monoclinic ordered Cs2SiAs0.5P1.5 (Cm) | GW (G0W0@r2SCAN) | calculated VBM–CBM gap: 2.39 eV
Cu2TiP2 (P-3m1), on the lattice of Cu2HfP2 | vdW-DF3-opt2 | electronic density of states near the Fermi level (within about 0.2 eV): 0.239 states/eV per atom
tetragonal IrPtSn4 (P4/mmm) | DFT-LDA (remark: without LO-TO splitting) | ω_max(Γ): 191 cm^-1
hcp calcium | DFT (r2SCAN) | volume: 43.5 Å3/atom; vs measured: Ca (Fm-3m): volume 43.63 Å³/atom (299 K, diffraction)
orthorhombic LiO2Cl (Cmcm) | HSE06+D3 (remark: without LO-TO splitting) | ω_max(Γ): 891 cm^-1
GaNbO4 (C2/m), +4.5% biaxial strain in the (010) plane | r2SCAN+rVV10 | volume: 13.0 Å3/atom; vs measured: unstrained GaNbO4 (C2): volume 12.59 Å³/atom (diffraction)
YSc3S4 (Pm-3m) | mBEEF | electronic density of states near the Fermi level (within about 0.4 eV): 0.539 states/eV per atom | ΔE_mix vs. Fm-3m ScS and Fm-3m YS: 25.96 meV/atom
trigonal Ti2NbAlC2 (P3m1) | hybrid DFT (HSE06) | electronic density of states near the Fermi level (within about 0.4 eV): 0.254 states/eV per atom